Formula & Space group & Theory & Result & expt. \\
\hline
AgAlO$_{5}$W & No. 9 & hybrid DFT (HSE06) & computed VBM–CBM gap 3.6 eV & - \\
monoclinic Mg$_3$Al$_2$O$_6$ & C2/m, #12 & hybrid DFT (HSE06) & net magnetic moment μ 0.0 Bohr magnetons per atom & - \\
demicheleite-(I) (bismuth sulfoiodide) & - & r2SCAN, of the electrons alone, at long wavelengths & refractive index anisotropy (Δn) 0.450; optical refractive index 3.037 & - \\
6H-lead iodide & P3m1, #156 & r2SCAN+rVV10 & ΔH$_f$ -0.7 eV/atom & PbI2 (P-3m1): formation enthalpy = -175.5 kJ/mol (standard enthalpy quoted from a thermochemical table) \\